First-principles data

W12TaMo [No. 2] by SCAN (remark: doubtful: it includes the strain energy of another functional's geometry) → formation energy -0.04 eV/atom
Ge2SSe [No. 11], two-dimensional crystal, 3 layers by DFT (LDA) → ionization potential 4.94 eV [lab value: Ge2SSe (alloy, Pnma): ionisation energy 5.6 eV (XPS)]
Al3PAs2 [No. 156] by DFT-PBEsol → lattice constant a 3.967 Å, lattice constant c 9.716 Å, density 3.283 g/cm³, mean distance to the nearest neighbour 2.412 Å, mean distance from Al to its 4 nearest neighbours 2.429 Å
AlGa7N8 [No. 216] by DFT-PBE → density 5.599 g/cm³, mean distance to the nearest neighbour 1.948 Å, lattice constant a 9.061 Å, mean distance from Al to its 4 nearest neighbours 1.918 Å, mean distance from Ga to its 4 nearest neighbours 1.968 Å